First-principles data

Al4CuMgO8 (space group No. 216), +2% strain along [001], no Poisson relaxation by MACE-MPA-0 (machine-learned potential) → energy relative to the unstrained cell 2.974 meV/atom, uniaxial stress, positive in tension 4.799 GPa
Al2PAs (space group R3m), +1.5% uniaxial strain along [0001] by HSE06@PBE → theoretical smallest direct gap 2.983 eV
body-centered cubic Mo by r²SCAN → volume 15.7 Å³ per atom [observed: volume 15.57 Å³/atom (diffraction)]
AsPRb2V (space group No. 71) by LDA → theoretical band gap 0.00 eV
CdMg7 (space group P-6m2) by r²SCAN (remark: doubtful) → density of states within about 0.2 eV of the Fermi level 0.282 states/eV per atom
S2SeZn3 (space group No. 8), Cm-ordered by LDA → volume 19.6 Å³ per atom
GaInN2 (space group No. 8), biaxially strained by -2.25% in the (010) plane by MACE-MPA-0 (machine-learned potential) → volume 13.4 Å³ per atom
MoRe (space group No. 35), 9 GPa by GGA-PBE → volume 15.0 Å³ per atom